DFT results

When Mg0.5Zn0.5O (alloy, P63mc) is measured, the band gap is 4.5 eV (film). At the DFT (LDA) level, ordered Mg$_{0.5}$Zn$_{0.5}$O in Cmmm, #65 shows a calculated bandgap energy of 1.83 eV.

When AgI (P63mc) is measured, the band gap is 2.8 eV. At the WC level, NaCl-type AgI shows a calculated minimum direct band gap of 2.118 eV.

According to DFT-r2SCAN, BiTiO$_{3}$ in R3m, #160 has a DOS near E$_{F}$ (about ±0.2 eV) of 0.600 states/eV per atom.

According to DFT-PBE, La$_{2}$MnAlO$_{6}$ in P4/mmm, #123 (at 12 GPa) has a calculated bandgap energy of 0.00 eV.

At the DFT-r2SCAN level, Ba3RuCrO7 in I4mm shows a largest atomic spin magnetic moment of 2.610 μ_B.

According to DFT-PBE, Li$_{2}$Ag$_{4}$ZnPb in R$\bar{3}$m, #166 (-3.6% biaxial strain in the (0001) plane) has a lattice parameter along the a axis of 4.458 Å, a lattice parameter c of 24.32 Å, a mass density of 8.544 g/cm^3, a mean NN distance of 2.707 Å, a distance from zinc to the closest atom in its first coordination shell of 2.655 Å and a longest Zn bond length in the first coordination shell of 2.716 Å.

At the PET-OMAD-S (machine-learned potential) level, SnAl$_{7}$ in P4/mmm, #123 shows a formation enthalpy of 0.07 eV atom⁻¹.

At the DFT (LDA) level, TiWN in P31m, #157 (+1.2% biaxial strain in the (0001) plane) shows a DOS near E$_{F}$ (about ±0.2 eV) of 0.449 states/eV per atom.

According to DFT (LDA), 1T-SnSe$_{2}$ in P$\bar{3}$m1, #164 (-2.25% uniaxial strain along [1-100], other dimensions held) has a lowest zone-centre optic mode frequency (negative when imaginary) of 129.7 cm-1.

According to DFT-r2SCAN, CsLiZnF$_{4}$ in P4/mmm, #123 (at 4 GPa) has a volume of 14.8 Å³ per atom.

According to r2SCAN+D3(BJ)-ATM, AuScF$_{4}$ in Cmmm, #65 has a volume of 16.2 Å³ per atom.

At the GFN1-xTB (tight binding) level, rock-salt VN in Fm-3m (remark: without LO-TO splitting) shows a highest-frequency Γ mode without LO–TO splitting of 350 cm-1.

As measured, NbC (Fm-3m) has a bulk modulus of 281 GPa (powder, synchrotron X-ray diffraction in a diamond anvil cell to 38 GPa). At the MACE-MPA-0 (machine-learned potential) level, NbC in P$\bar{6}$m2, #187 shows a bulk modulus K of 339 GPa.

At the DFT (LDA) level, cubic CsPbF3 in Pm-3m (remark: without LO-TO splitting) shows a highest-frequency Γ mode without LO–TO splitting of 245 cm-1.

At the LAK level, Cs$_{2}$CdSeSO$_{6}$ in R3m, #160 (at 1.5 GPa) shows a calculated bandgap energy of 3.90 eV.

According to MACE-MPA-0 (machine-learned potential), Sc$_{2}$Si$_{3}$N$_{4}$O$_{3}$ in P$\bar{4}$2$_{1}$m, #113 has a lowest zone-centre optic mode frequency (negative when imaginary) of -121.6 cm-1.